DFT results

Compound	Symmetry	Case	Method	Remark	Result	expt.
Y2Ni3P4	P-4m2	-	PET-OMat-S (machine-learned potential)	-	lowest zone-centre optic mode frequency (negative when imaginary) 114.3 cm⁻¹	-
TiV3	P4/mmm	-	AM05+SOC	-	calculated bandgap 0.00 eV	-
AgAlSiS4	I-4	-	PET-MAD-S 1.6+D3(BJ) (machine-learned potential)	-	bulk modulus 44 GPa	-
RuNiCuAl3	P4mm	-	MACE-MPA-0 (machine-learned potential)	-	lowest zone-centre optic mode frequency (negative when imaginary) 112.3 cm⁻¹	-
β-strontium carbodiimide	-	-	DD-r²SCANH	-	calculated bandgap 5.67 eV	-
RbBa2TaO5	Immm	-	DFT-LDA	doubtful: it includes the strain energy of another functional's geometry	enthalpy of formation -2.97 eV/atom	-
ST12 germanium	-	-1.5% biaxial strain in the (001) plane	SevenNet-0 (machine-learned potential)	-	volume per atom 21.3 Å³ per atom	unstrained Ge (P43212): volume 20.45 Å³/atom (diffraction)
Cs2LiAlCl6	Fm-3m	+0.75% biaxial strain in the (111) plane	DFT (r2SCAN)	-	volume per atom 26.0 Å³ per atom	-
V2Zn5In	C222	-	DFT (PBEsol)	without LO-TO splitting	maximum zone-center phonon frequency (no LO-TO splitting) 245 cm⁻¹	-
CaSiF6 (calcium fluosilicate)	R-3	-	r²SCAN+D3(BJ)-ATM	-	me* 0.58 m_e	-
Al7P6As	R3m	-	rev-vdW-DF2	-	reciprocal of the direction-averaged inverse hole effective mass 0.455 m_e	-
marcasite-type ruthenium dinitride	-	at 6 GPa	r²SCAN-L	-	density of states within about 0.2 eV of the Fermi energy 0.375 states/eV per atom	-
HfPdNiGa	F-43m	-	SCAN	-	calculated bandgap 0.00 eV	-
Mg3RhAg2	P4/mmm	-	DFT-LDA	-	bulk modulus 95 GPa	-
Ga2AlTe3	C2/m	-2.4% uniaxial strain along [010]	HSE06+D3(BJ)	-	calculated bandgap 2.04 eV	-
PbSiGe2	C2/m	-	vdW-DF3-opt1	-	enthalpy of formation 0.20 eV/atom	-
ScGaAlN3	I4mm	+3% biaxial strain in the (110) plane	PET-MAD-S 1.6+D3(BJ) (machine-learned potential)	-	energy relative to the unstrained structure 21.22 meV per atom; average of the two in-plane principal stresses (tension taken as positive) 10.74 GPa	-
B2NP	R3m	+0.75% biaxial strain in the (0001) plane	GFN1-xTB (tight binding)	-	energy relative to the unstrained structure 1.487 meV per atom; average of the two in-plane principal stresses (tension taken as positive) 3.515 GPa	-
Pb2Sn2HgS5	Cm	+0.75% biaxial strain in the (010) plane	DFT (r2SCAN)	-	energy relative to the unstrained structure 0.805 meV per atom; average of the two in-plane principal stresses (tension taken as positive) 0.661 GPa	-
NaHgSbS4	I-4	-	HSE12s	-	calculated bandgap 2.82 eV	-
CsAuCdTe2	Cmme	-	hybrid DFT (HSE06)	without LO-TO splitting	maximum zone-center phonon frequency (no LO-TO splitting) 191 cm⁻¹	-
Al4S2TeSe3	P1	-	DFT (r2SCAN)	-	static k value 7.9	-
CdZn2S3	I-4m2	-	PET-OMAD-S (machine-learned potential)	-	volume per atom 20.9 Å³ per atom	-
CuZn2WAs4	I-42m	-	DFT (PBEsol)	-	bulk modulus 72 GPa	-